DFT results

formula  symmetry  system  lab value  theory  volume [A^3/atom]
orthorhombic ZrPdPtSiGe  C222, orthorhombic  m/n superlattice, m = 1, n = 1  -  PET-OMAD-S (machine-learned potential)  16
AlB2-type yttrium diboride  P6/mmm, hexagonal  -  volume = 12.12 Å³/atom (diffraction)  DFT (PBEsol)  12